Computed values

Compound; Symmetry; Case; Theory; Remark; Calculated VBM–CBM gap [eV]; observed
orthorhombic AsHgLiO4; Cmcm; -; HSE06; -; 2.68; -
rhombohedral Ca2I2Se; R-3m; -; HSE06; -; 3.73; -
rhombohedral Li6ZnPb intermetallic; R-3m; -; r²SCAN+rVV10; -; 0.00; -
tetragonal Zr5N4 (zirconium nitride); I4/m; no spin; r2SCAN; -; 0.00; -
Th3Pd2Cu; P21/m; -; r2SCAN; -; 0.00; -
α-PbO2-type germanium dioxide; -; -; HSE06; -; 3.98; GeO2 (amorphous): optical gap 5.6 eV (absorption edge, fused glass)
tetragonal Be15Ge16HgP32; P-4; -; HSE06; -; 1.56; -
K2CdO2; Pbcn; -; HSE06; -; 2.78; -
trigonal CaBi2O6 (calcium bismuth oxide); P-31m; -; HSE06; -; 2.63; -
tetragonal CuCd2GaTe4 (copper cadmium gallium telluride); I-42m; -; HSE06+D3; -; 1.51; -
vysotskite (palladium sulfide); P42/m; -; HSE06 with spin-orbit coupling; -; 0.86; band gap 1.6 eV (approximate, n-type)
KNdCdTe3; Cmcm; -; HSE06+D3; 4f levels left out; 1.89; -
orthorhombic KTlS3 (potassium thallium sulfide); Cmc21; -; HSE06; -; 1.68; -
cubic BaSnO3; Pm-3m; -; evGW0; -; 3.29; band gap 3.17 eV (cubic perovskite, single crystal, 5 K, optical absorption)
orthorhombic MgSb2Se4; Cmc21; -; HSE06; -; 1.64; -
cubic CsPaO3 (cesium protactinium oxide); Pm-3m; -; HSE06; -; 4.78; -
triclinic Mg8Hg3SnSe12 (magnesium mercury tin selenide); P1; start: r²SCAN; GW (G0W0@r²SCAN); -; 1.74; -
monoclinic Ag2CdS4Si; Pc; -; HSE06; -; 2.60; Ag2CdS4Si (Pmn21): band gap 2.56 eV (powder, diffuse reflectance)
triclinic CaO8Si3Zn; P-1; -; DD-r²SCANH with spin-orbit coupling; -; 8.37; -
tetragonal Ni3Ir2 intermetallic; I4/mmm; -; r2SCAN; -; 0.00; -
hexagonal Sc2BiSe (scandium bismuth selenide); P63/mmc; -; r²SCAN+rVV10; -; 0.00; -
orthorhombic LaO8RuSr3Zn; Amm2; -; r2SCAN; -; 1.41; -
rhombohedral Pb2SSe; R-3m; -; G0W0 with spin-orbit coupling; -; 0.32; PbS0.5Se0.5 (alloy, Fm-3m): band gap 0.33 eV (300 K)
tetragonal Pd5CdS (palladium cadmium sulfide); P4/mmm; -; r2SCAN; -; 0.00; -
monoclinic Se3SiY; P21/c; -; DD-r²SCANH with spin-orbit coupling; -; 2.94; -
rhombohedral La2SnTe (lanthanum tin telluride); R-3m; -; HSE06; -; 0.00; -
cubic GeTe; Fm-3m; -; r2SCAN; -; 0.20; GeTe (R3m): optical gap 0.8 eV (crystalline, approximate absorption edge, probably Burstein-shifted above the true gap)
Ca3Cu12RhSn16O48; P1; -; HSE06; -; 2.80; -
tetragonal NaLiO (sodium lithium oxide); P4/nmm; -; HSE06; -; 5.10; -
Ti4Rh3; R-3; -; r2SCAN; -; 0.00; -
rhombohedral BaHgO2 (barium mercury oxide); R-3m; -; G0W0 with spin-orbit coupling; -; 4.61; -
orthorhombic ZnGa intermetallic; Cmcm; -; r2SCAN; -; 0.00; -